Computed values

Compound & Symmetry & System & Theory & Result & experimental value \\
\hline
nickel disilicide & #225 & at 8 GPa & GGA-PBE & electronic DOS in a window of about ±0.2 eV centered on the Fermi energy 0.293 states/eV per atom; Fermi-surface average of v$_F$ 6.563 10⁵ m/s; free-carrier plasma energy averaged over all directions 5.527 eV; direction-averaged ρλ 12.91 10⁻¹⁶ Ω m² & NiSi2 (Fm-3m) at ambient pressure: plasma energy 4.6 eV \\
tantalum mononitride & #194 & - & GGA-PBE & electronic DOS in a window of about ±0.2 eV centered on the Fermi energy 0.258 states/eV per atom & - \\
NiCo$_2$Ge$_6$ & #164 & on the lattice of Co2NiSi6 & LDA & electronic DOS in a window of about ±0.2 eV centered on the Fermi energy 0.220 states/eV per atom & - \\
Ti$_3$S$_2$Se$_4$ & #164 & - & LDA (VWN) & electronic DOS in a window of about ±0.2 eV centered on the Fermi energy 0.309 states/eV per atom & - \\
IrRhO$_4$ & #65 & +1.6% uniaxial strain along [001] & r²SCAN & electronic DOS in a window of about ±0.2 eV centered on the Fermi energy 0.502 states/eV per atom & - \\
SnTaS$_2$Se$_2$ & #156 & - & r²SCAN & electronic DOS in a window of about ±0.2 eV centered on the Fermi energy 0.459 states/eV per atom & - \\
GeAl & #65 & - & PBE+SOC & electronic DOS in a window of about ±0.2 eV centered on the Fermi energy 0.430 states/eV per atom; Fermi-surface average of v$_F$ 13.77 10⁵ m/s & - \\
zirconium ditelluride & #164 & - & LDA & electronic DOS in a window of about ±0.2 eV centered on the Fermi energy 0.335 states/eV per atom; Fermi-surface average of v$_F$ 5.579 10⁵ m/s; free-carrier plasma energy averaged over all directions 3.139 eV; basal-plane Drude plasma energy ħω_p 3.518 eV; intraband plasma frequency ω$_p$ (E ∥ c) 2.192 eV; direction-averaged ρλ 28.48 10⁻¹⁶ Ω m² & - \\
ordered SnS$_{1.5}$Se$_{0.5}$ & #156 & on the lattice of W2S3Se & r2SCAN+D3(BJ) & electronic DOS in a window of about ±0.2 eV centered on the Fermi energy 0.333 states/eV per atom & - \\
AlGaNSb & #156 & - & r²SCAN & electronic DOS in a window of about ±0.2 eV centered on the Fermi energy 0.341 states/eV per atom & - \\
ordered Cd$_{0.5}$Zn$_{2.5}$Sb$_2$ & #111 & - & LDA & electronic DOS in a window of about ±0.2 eV centered on the Fermi energy 0.227 states/eV per atom & - \\
ordered W$_{0.5}$Mo$_{0.5}$N & #164 & at 4 GPa & GGA-PBE & electronic DOS in a window of about ±0.2 eV centered on the Fermi energy 0.443 states/eV per atom; Fermi-surface average of v$_F$ 7.340 10⁵ m/s & - \\